Within an optimally tuned hybrid, BeB2O3F2 in R3 is found to have a calculated E_gap of 12.4 eV.
Within HSE06, rhombohedral DySiS3 in R-3 (remark: 4f levels left out) is found to have a calculated E_gap of 2.1 eV.
Within HSE06, orthorhombic AgAl3Te5 in C222_1 is found to have a calculated E_gap of 1.5 eV.
Within r2SCAN+U, VWO5 in P4/n is found to have a calculated E_gap of 2.2 eV.
wurtzite cobalt monoxide in P6_3mc was studied in HSE06, where its calculated E_gap equals 2.2 eV.
Within r2SCANh, rhombohedral Mg2ScNbO6 in R3 is found to have a calculated E_gap of 5.2 eV.
hexagonal Na2Cu5S5 in P-6m2 was studied in r²SCAN, where its calculated E_gap equals 0.0 eV.
Within DD-r2SCANH, layered lithium cobaltate is found to have a calculated E_gap of 4.4 eV.
Within HSE06, NaMoS2 in P-1 is found to have a calculated E_gap of 1.5 eV.
Within HSE06, rhombohedral CaZr(BO3)2 (calcium zirconium borate) in R-3c is found to have a calculated E_gap of 6.3 eV.
tetragonal MgAl2Te4 in I-42m was studied in HSEsol, where its calculated E_gap equals 2.3 eV.
tetragonal RbNaPdH2 in P4/nmm was studied in HSE06, where its calculated E_gap equals 0.9 eV.
trigonal TlAu3Se2 in P-3m1 was studied in HSEsol, where its calculated E_gap equals 1.1 eV.
scheelite lanthanum niobate was studied in HSE06, where its calculated E_gap equals 5.9 eV. When LaNbO4 (monoclinic fergusonite, C2/c) is measured, the band gap is 4.35 eV (powder, UV-vis diffuse reflectance).
Within r²SCAN, hexagonal YAgGe in P-62m is found to have a calculated E_gap of 0.0 eV.
tetragonal Ca3As2 (calcium arsenide) in P-4m2 was studied in DD-r2SCANH with spin-orbit coupling, where its calculated E_gap equals 1.7 eV.